When HgSnBi$_{2}$ (space group P4/mmm, tetragonal) is calculated with DFT-r2SCAN, the theoretical band gap is 0.0 eV.
We ran DFT-HSE06 on IrCu$_{2}$Al$_{3}$ (space group P$\bar{3}$m1, trigonal) and found that its theoretical band gap is 0.0 eV.
We ran M06-SX on sodium carbonate (Na$_{2}$CO$_{3}$) (space group P6$_{3}$/mmc, hexagonal) (-1% biaxial strain in the (0001) plane) and found that its theoretical band gap is 5.3 eV.
We ran rev-vdW-DF2 on MoSSe (space group Pm, monoclinic) and found that its theoretical band gap is 0.8 eV. Experiment gives MoSSe (Janus 1H monolayer, P3m1) an optical gap of 1.75 eV (monolayer, 77 K, photoluminescence).